First-principles data

CdGeS2 (No. 123) by LDA (VWN) → density of states N(E) averaged over approximately EF ± 0.2 eV 0.084 states/eV per atom
BiNb (No. 109) by LAK → calculated band gap 0.0 eV
SrPbTiSnO6 (R3m) by DFT-PBE → length of lattice vector a 5.702 Å, lattice parameter c 14.07 Å, theoretical density 7.010 g/cm3, mean distance to the closest neighbouring atom 2.130 Å, smallest first-neighbour distance of strontium 2.791 Å, distance from Sr to its farthest first-shell neighbor 2.939 Å
InS2Tl-II (No. 166), +4.5% [0001]/[11-20] shear strain by DFT-PBEsol → E_strained − E_unstrained 3.983 meV per atom, stress in shear 1.229 GPa
ordered SnSi1.5Ge0.5Sb4 (No. 6) by DFT-PBEsol → formation enthalpy 0.2 eV atom⁻¹
CoNiSi (No. 216) by SevenNet-0 (machine-learned potential) → atomic volume 13 Å³/atom
Li2RhPtGa4 (R-3m) by DFT-PBE → length of lattice vector a 4.341 Å, lattice parameter c 21.34 Å, theoretical density 8.453 g/cm3, mean distance to the closest neighbouring atom 2.636 Å, smallest first-neighbour distance of rhodium 2.620 Å, distance from Rh to its farthest first-shell neighbor 2.645 Å
Cl6SiZn, nanosheet by CHGNet 0.3.0 (machine-learned potential) (remark: without LO-TO splitting) → ω_max(Γ) 431 1/cm
1T-SSeSn by PET-OMAD-S+D3(BJ) (machine-learned potential) → atomic volume 22 Å³/atom
NbWAs2P2 (Cm), -3% uniaxial strain along [001] by PET-OMat-S (machine-learned potential) → E_strained − E_unstrained 11.70 meV per atom, uniaxial stress σ (positive in tension) -7.326 GPa
Cd2Cl2CuO2 (No. 139) by DFT (LDA) → atomic volume 14 Å³/atom
ordered Mg0.5Cd0.5Ga0.5Al1.5O4 (No. 160) by DFT-PBEsol → harmonic mean of the directional hole effective masses 1.206 m₀
NaLaZr2O6 (Fm-3m) by DFT-PBEsol → calculated band gap 2.7 eV
tetragonal O3PbTi (No. 99), (100) biaxial strain, ε = +0.75% by DFT-PBEsol → atomic volume 13 Å³/atom; vs lab value: unstrained O3PbTi (P4mm): volume = 12.66 Å³/atom (90 K, diffraction)
Mo2W (No. 164), uniaxially strained by -1.5% along [0001] by DFT-PBE → density of states N(E) averaged over approximately EF ± 0.2 eV 0.561 states/eV per atom, average Fermi velocity 7.413 10⁵ m/s, E_strained − E_unstrained 3.629 meV per atom, uniaxial stress σ (positive in tension) -4.914 GPa
ordered Si0.5Ge2.5P4 (No. 6) by DFT-PBE → atomic volume 23 Å³/atom
rock-salt AsLa, (001) biaxial strain, ε = -3% by PBEsol+SOC (remark: doubtful) → density of states N(E) averaged over approximately EF ± 0.2 eV 0.123 states/eV per atom
Br2CuLi, nanosheet, uniaxially strained in-plane by +1%, normal to a shortest lattice vector by DFT-PBE → E_strained − E_unstrained 0.173 meV per atom, in-plane uniaxial stress (+ tensile, − compressive) 0.155 N/m
AgIn (R-3m), +3% biaxial strain in the (0001) plane by r2SCAN+rVV10 → calculated band gap 0.0 eV
P2SiZn (No. 122), in the unit cell of ZnGeP2 by DFT-PBE → bulk modulus 64 GPa; vs lab value: unstrained P2SiZn (I-42d): bulk modulus = 97.5 GPa (powder)
HfLi2O6W (No. 5), uniaxially strained by -1.6% along [001] by DFT-PBE → calculated band gap 3.4 eV
TiVGe2Si2 (F222), +1.6% uniaxial strain along [100] by DFT (LDA) → density of states N(E) averaged over approximately EF ± 0.2 eV 0.380 states/eV per atom
α-CsSnI3 (Pm-3m), +2.4% uniaxial strain along [111], other dimensions held by PBE+D3+SOC (remark: doubtful: the gap is so narrow that the bands may be crossed or inverted) → calculated direct band gap 0.043 eV
AlB3P4 (Amm2) by rVV10 → theoretical density 2.047 g/cm3, mean distance to the closest neighbouring atom 1.941 Å, length of lattice vector a 3.369 Å, unit-cell edge length b 14.71 Å, lattice parameter c 12.00 Å, average distance from the P site to the atoms in its nearest-neighbour shell 1.954 Å